{"formula": "Mn3AgAl4 intermetallic", "sg": "Pmmm, #47", "xc": "PET-OMat-S (machine-learned potential)", "cell volume per atom [Å³/atom]": 14}
{"formula": "thortveitite (Sc2Si2O7)", "sg": "C2/m", "case": "at 10 GPa", "xc": "PBEsol", "cell volume per atom [Å³/atom]": 11, "measured": "Sc2Si2O7 (C2/m) at ambient pressure: volume = 11.47 Å³/atom (diffraction)"}
{"formula": "inverse Heusler GaFeTi2", "sg": "F-43m, #216", "case": "+1.2% strain applied along the [111] axis", "xc": "PET-OMat-S (machine-learned potential)", "cell volume per atom [Å³/atom]": 14}
{"formula": "Ga2CuIr2FeTi2", "sg": "P-4m2, #115", "xc": "PBEsol", "cell volume per atom [Å³/atom]": 14}
{"formula": "ordered Hf0.8Zr0.2Se1.6Te0.4", "sg": "P3m1, #156", "xc": "r²SCAN+rVV10", "cell volume per atom [Å³/atom]": 26}
{"formula": "PtCuGaAl intermetallic", "sg": "F-43m, #216", "xc": "HSE06", "cell volume per atom [Å³/atom]": 14}
{"formula": "ordered AlP0.25As0.75", "sg": "Amm2, #38", "xc": "WC", "cell volume per atom [Å³/atom]": 22}
{"formula": "Mg3Cd2HgSe6 (magnesium cadmium mercury selenide)", "sg": "P3m1, #156", "case": "under 8 GPa", "xc": "HSE06", "cell volume per atom [Å³/atom]": 25}
{"formula": "PdS (palladium sulfide)", "sg": "P6_3/mmc, #194", "case": "(0001)-plane biaxial strain: +2%", "xc": "PBEsol", "cell volume per atom [Å³/atom]": 16, "measured": "unstrained PdS (P42/m): volume = 17.07 Å³/atom (diffraction)"}
{"formula": "Cs2CaZn2S4 (cesium calcium zinc sulfide)", "sg": "C2/m, #12", "xc": "Hartree-Fock+SOC", "cell volume per atom [Å³/atom]": 30}
{"formula": "Fe3Ir3Co8 intermetallic", "sg": "Cmmm, #65", "xc": "MACE-MPA-0 (machine-learned potential)", "cell volume per atom [Å³/atom]": 12}
{"formula": "ordered In0.25Al0.625Ga0.125Te0.5S0.5", "sg": "Cm, #8", "case": "(100)-plane biaxial strain: +2.4%", "xc": "r²SCAN+D3(BJ)", "cell volume per atom [Å³/atom]": 28}
{"formula": "PtTiS3Te", "sg": "P3m1, #156", "xc": "r²SCAN+rVV10", "cell volume per atom [Å³/atom]": 21}
{"formula": "TiPt3Li2", "sg": "Cmmm", "xc": "BEEF-vdW", "cell volume per atom [Å³/atom]": 14}
{"formula": "InAlO3 (indium aluminum oxide)", "sg": "R3c, #161", "xc": "PET-MAD-S 1.6 (machine-learned potential)", "cell volume per atom [Å³/atom]": 10}
{"formula": "C17H15NO4", "sg": "P1, #1", "case": "under 6 GPa", "xc": "BEEF-vdW", "cell volume per atom [Å³/atom]": 8, "measured": "C17H15NO4 (P1) at ambient pressure: volume = 10.02 Å³/atom (293 K, diffraction)"}